With PBEsol, we obtain for ordered GaAs0.75P0.25 in P-43m an isotropic average of the lattice thermal conductivity tensor at 300 K of 32.95 W m⁻¹ K⁻¹ and an average lattice thermal conductivity of the isotopically pure crystal at 300 K of 33.48 W m⁻¹ K⁻¹.

With PET-OMAD-S (machine-learned potential), we obtain for In2GaP3 in I-4m2 (-1.5% biaxial strain in the (001) plane) an isotropic average of the lattice thermal conductivity tensor at 300 K of 34.88 W m⁻¹ K⁻¹, an in-plane (⊥ c) lattice thermal conductivity at 300 K of 38.21 W m⁻¹ K⁻¹ and an average lattice thermal conductivity of the isotopically pure crystal at 300 K of 35.57 W m⁻¹ K⁻¹.

Calculations on ordered Mg0.5Zn0.5O in Pmmn (at 8 GPa) with PET-OMat-S (machine-learned potential) yield an isotropic average of the lattice thermal conductivity tensor at 300 K of 13.38 W m⁻¹ K⁻¹ and an average lattice thermal conductivity of the isotopically pure crystal at 300 K of 13.62 W m⁻¹ K⁻¹.

With r2SCAN, we obtain for InGaAl2Sb4 in P-4m2 (at 1 GPa) an isotropic average of the lattice thermal conductivity tensor at 300 K of 19.82 W m⁻¹ K⁻¹, an in-plane (⊥ c) lattice thermal conductivity at 300 K of 21.63 W m⁻¹ K⁻¹, a lattice thermal conductivity parallel to c (300 K) of 16.22 W m⁻¹ K⁻¹ and an average lattice thermal conductivity of the isotopically pure crystal at 300 K of 20.05 W m⁻¹ K⁻¹.

With PET-MAD-S 1.6 (machine-learned potential), we obtain for zincblende mercury telluride (-1.5% uniaxial strain along [110]) an isotropic average of the lattice thermal conductivity tensor at 300 K of 1.316 W m⁻¹ K⁻¹ and an average lattice thermal conductivity of the isotopically pure crystal at 300 K of 1.320 W m⁻¹ K⁻¹. Experiment gives unstrained HgTe (sphalerite, F-43m) a thermal conductivity of 2 W/(m K) (300 K).

With PET-MAD-S 1.6 (machine-learned potential), we obtain for CdHgSe2 in P-4m2 an isotropic average of the lattice thermal conductivity tensor at 300 K of 0.720 W m⁻¹ K⁻¹, an in-plane (⊥ c) lattice thermal conductivity at 300 K of 0.777 W m⁻¹ K⁻¹, a lattice thermal conductivity parallel to c (300 K) of 0.606 W m⁻¹ K⁻¹ and an average lattice thermal conductivity of the isotopically pure crystal at 300 K of 0.723 W m⁻¹ K⁻¹.

Calculations on Lu3YO6 in P3m1 with PET-OMat-S (machine-learned potential) yield an isotropic average of the lattice thermal conductivity tensor at 300 K of 2.880 W m⁻¹ K⁻¹, an in-plane (⊥ c) lattice thermal conductivity at 300 K of 3.099 W m⁻¹ K⁻¹, a lattice thermal conductivity parallel to c (300 K) of 2.443 W m⁻¹ K⁻¹ and an average lattice thermal conductivity of the isotopically pure crystal at 300 K of 2.881 W m⁻¹ K⁻¹.

With PET-OMat-S (machine-learned potential), we obtain for ordered Mg0.6Zn0.4O in I4/mmm (at 6 GPa) an isotropic average of the lattice thermal conductivity tensor at 300 K of 13.27 W m⁻¹ K⁻¹, an in-plane (⊥ c) lattice thermal conductivity at 300 K of 14.88 W m⁻¹ K⁻¹ and an average lattice thermal conductivity of the isotopically pure crystal at 300 K of 13.59 W m⁻¹ K⁻¹.

With r2SCAN, we obtain for ordered Sr0.5Ca0.5S in R-3m (remark: doubtful) an isotropic average of the lattice thermal conductivity tensor at 300 K of 8.853 W m⁻¹ K⁻¹, a lattice thermal conductivity parallel to c (300 K) of 7.815 W m⁻¹ K⁻¹ and an average lattice thermal conductivity of the isotopically pure crystal at 300 K of 9.081 W m⁻¹ K⁻¹.

With PET-MAD-S 1.6+D3(BJ) (machine-learned potential), we obtain for O1-nickel dioxide in P-3m1 an isotropic average of the lattice thermal conductivity tensor at 300 K of 232.2 W m⁻¹ K⁻¹, an in-plane (⊥ c) lattice thermal conductivity at 300 K of 344.7 W m⁻¹ K⁻¹, a lattice thermal conductivity parallel to c (300 K) of 7.230 W m⁻¹ K⁻¹ and an average lattice thermal conductivity of the isotopically pure crystal at 300 K of 276.1 W m⁻¹ K⁻¹.

With PET-MAD-S 1.6 (machine-learned potential), we obtain for HfZrO4 in Cmmm an isotropic average of the lattice thermal conductivity tensor at 300 K of 20.08 W m⁻¹ K⁻¹ and an average lattice thermal conductivity of the isotopically pure crystal at 300 K of 20.27 W m⁻¹ K⁻¹.

With PET-OMat-S (machine-learned potential), we obtain for beta-silicon nitride in P6_3/m (-1% uniaxial strain along [0001]) an isotropic average of the lattice thermal conductivity tensor at 300 K of 153.3 W m⁻¹ K⁻¹, an in-plane (⊥ c) lattice thermal conductivity at 300 K of 107.0 W m⁻¹ K⁻¹, a lattice thermal conductivity parallel to c (300 K) of 245.8 W m⁻¹ K⁻¹ and an average lattice thermal conductivity of the isotopically pure crystal at 300 K of 160.1 W m⁻¹ K⁻¹. In experiments on unstrained Si3N4 (P63/m), the thermal conductivity is 30 W/(m K) (ceramic, hot-pressed with sintering aids) and the thermal conductivity is 69 W/(m K) (in the basal plane, 300 K). In experiments on unstrained Si3N4 (β, P63/m), the thermal conductivity is 180 W/(m K) (along c, from thermal diffusivity).

With r2SCAN, we obtain for BN (boron nitride) in F-43m an isotropic average of the lattice thermal conductivity tensor at 300 K of 819.3 W m⁻¹ K⁻¹ and an average lattice thermal conductivity of the isotopically pure crystal at 300 K of 1820 W m⁻¹ K⁻¹. When it is measured, the thermal conductivity is 749 W/(m K) (cubic, 300 K).

Calculations on ordered Mg0.25Cd0.75S in P-43m with PET-OMAD-S (machine-learned potential) yield an isotropic average of the lattice thermal conductivity tensor at 300 K of 8.852 W m⁻¹ K⁻¹ and an average lattice thermal conductivity of the isotopically pure crystal at 300 K of 9.165 W m⁻¹ K⁻¹.

With PET-MAD-S 1.6 (machine-learned potential), we obtain for thortveitite (scandium disilicate) in C2/m an isotropic average of the lattice thermal conductivity tensor at 300 K of 9.710 W m⁻¹ K⁻¹ and an average lattice thermal conductivity of the isotopically pure crystal at 300 K of 9.724 W m⁻¹ K⁻¹. As measured, it has a thermal conductivity of 9.3 W/(m K) (polycrystal, 295 K, steady-state thermoreflectance).

With r2SCAN, we obtain for Cd3Hg2S3Se2 in R3m (remark: doubtful) an isotropic average of the lattice thermal conductivity tensor at 300 K of 1.237 W m⁻¹ K⁻¹, a lattice thermal conductivity parallel to c (300 K) of 0.621 W m⁻¹ K⁻¹ and an average lattice thermal conductivity of the isotopically pure crystal at 300 K of 1.252 W m⁻¹ K⁻¹.

With r2SCAN, we obtain for ordered MgSe0.5Te0.5 in R-3m (at 4 GPa) (remark: doubtful) an isotropic average of the lattice thermal conductivity tensor at 300 K of 4.931 W m⁻¹ K⁻¹, an in-plane (⊥ c) lattice thermal conductivity at 300 K of 4.767 W m⁻¹ K⁻¹, a lattice thermal conductivity parallel to c (300 K) of 5.260 W m⁻¹ K⁻¹ and an average lattice thermal conductivity of the isotopically pure crystal at 300 K of 5.045 W m⁻¹ K⁻¹.

With PET-OMAD-S (machine-learned potential), we obtain for Sr2CaMg6N6 in P-31m an isotropic average of the lattice thermal conductivity tensor at 300 K of 7.708 W m⁻¹ K⁻¹, an in-plane (⊥ c) lattice thermal conductivity at 300 K of 8.392 W m⁻¹ K⁻¹, a lattice thermal conductivity parallel to c (300 K) of 6.340 W m⁻¹ K⁻¹ and an average lattice thermal conductivity of the isotopically pure crystal at 300 K of 7.813 W m⁻¹ K⁻¹.

With r2SCAN, we obtain for Cd3Mg2S3Se2 in R3m (remark: doubtful) an isotropic average of the lattice thermal conductivity tensor at 300 K of 8.752 W m⁻¹ K⁻¹, a lattice thermal conductivity parallel to c (300 K) of 6.475 W m⁻¹ K⁻¹ and an average lattice thermal conductivity of the isotopically pure crystal at 300 K of 9.031 W m⁻¹ K⁻¹.

Calculations on BeCdO2 in I-42d (at 4.5 GPa) with PET-MAD-S 1.6 (machine-learned potential) yield an isotropic average of the lattice thermal conductivity tensor at 300 K of 8.145 W m⁻¹ K⁻¹, an in-plane (⊥ c) lattice thermal conductivity at 300 K of 8.874 W m⁻¹ K⁻¹, a lattice thermal conductivity parallel to c (300 K) of 6.685 W m⁻¹ K⁻¹ and an average lattice thermal conductivity of the isotopically pure crystal at 300 K of 8.306 W m⁻¹ K⁻¹.

With r2SCAN, we obtain for NaBTiO4 in I-4 an isotropic average of the lattice thermal conductivity tensor at 300 K of 2.837 W m⁻¹ K⁻¹, an in-plane (⊥ c) lattice thermal conductivity at 300 K of 3.210 W m⁻¹ K⁻¹, a lattice thermal conductivity parallel to c (300 K) of 2.089 W m⁻¹ K⁻¹ and an average lattice thermal conductivity of the isotopically pure crystal at 300 K of 2.832 W m⁻¹ K⁻¹.

With PBEsol, we obtain for InGa3Al3Sb7 in R3m (remark: doubtful) an isotropic average of the lattice thermal conductivity tensor at 300 K of 11.97 W m⁻¹ K⁻¹, an in-plane (⊥ c) lattice thermal conductivity at 300 K of 13.64 W m⁻¹ K⁻¹ and an average lattice thermal conductivity of the isotopically pure crystal at 300 K of 12.13 W m⁻¹ K⁻¹.

Calculations on diamond cubic tin with r2SCAN yield an isotropic average of the lattice thermal conductivity tensor at 300 K of 23.41 W m⁻¹ K⁻¹ and an average lattice thermal conductivity of the isotopically pure crystal at 300 K of 24.81 W m⁻¹ K⁻¹. As measured, Sn (β (white), I41/amd) has a thermal conductivity of 62.8 W/(m K) (293 K).

Calculations on Rb2PdTe2 in Immm with PET-OMAD-S (machine-learned potential) yield an isotropic average of the lattice thermal conductivity tensor at 300 K of 1.127 W m⁻¹ K⁻¹ and an average lattice thermal conductivity of the isotopically pure crystal at 300 K of 1.132 W m⁻¹ K⁻¹.